First-principles data

Crystal	Symmetry	System	experiment	Method	Volume [Å³ per atom]
perfluoropentacene	C2/m, No. 12	at 8 GPa	C22F14 (C2/m) at ambient pressure: volume = 12.50 Å³/atom (diffraction)	DFT-LDA	9.3
MgAuF5	P-1	-	-	DFT (PBEsol)	13.8
Sn4CdTe5	P-6m2, No. 187	-	-	r2SCAN meta-GGA	39.0
B2 VRu	Pm-3m	-	volume = 13.50 Å³/atom (diffraction)	HSE06 hybrid DFT	13.1
Ba2SrWO6	C2/m, No. 12	-	-	r2SCAN meta-GGA	15.9
TiNb3SSe7	P3m1, No. 156	-	-	rVV10	22.3
B2 TiCo	Pm-3m, No. 221	-	-	r2SCAN meta-GGA	13.3
NaIn2I3	Immm, No. 71	-	-	SevenNet-0 (machine-learned potential)	40.7
Zr3TaNb8	R3m, No. 160	+1% biaxial strain in the (10-10) plane	-	r2SCAN meta-GGA	19.8
Mg5Hf3	I4/mmm, No. 139	-	-	MACE-MPA-0 (machine-learned potential)	22.0
Ag6Cu	R-3, No. 148	-	-	EAM (force field)	16.5
C5H4N2O3Te2	P-1, No. 2	at 2 GPa	-	rVV10	12.0